Calculated properties

formula	space group	system	theory	volume [Å³/atom]	measured
Y₄NS₃	Cmmm	-	DFT-r2SCAN	19.6	-
CoGaAl₂	Cmcm	-	DFT-r2SCAN	13.8	-
cotunnite-type calcium difluoride	-	-	DFT (LDA)	11.4	CaF2 (Fm-3m): volume 13.59 Å³/atom (298 K, diffraction)
hafnium(IV) silicate	I4₁/amd	-	DFT (LDA)	10.5	volume 10.73 Å³/atom (diffraction)
ScB4N5	I-4m2	-	DFT-PBEsol	7.1	-
MgRh₆Si₄	P-6m2	-	BLYP	15.0	-
Pb₄SnSe₂Te₃	R3m	-	HISS	31.9	-
In2Ga4PAs5	Pmm2	-2.4% uniaxial strain along [001]	DFT (LDA)	23.3	-
K₂LiInCl₆	P-3m1	-	DFT-PBEsol	26.1	-
InGa₂B₂P₅	R3m	at 1.5 GPa	DFT-HSE06	17.4	-
ZrNbMo	Imma	-	r2SCAN+SOC	19.2	-
Cs₂SCl₆	Fm-3m	-	vdW-DF-C09	26.5	-
WCu4	I4/mmm	-	PET-MAD-S 1.6 (machine-learned potential)	12.4	-
As2SSe2	C2/m	-	SCAN+rVV10	22.1	-
AlGa₃Sb₂As₂	P3m1	at 4 GPa	DFT-r2SCAN	24.5	-
MgGeSe₂	P-3m1	-	DFT-r2SCAN	21.9	-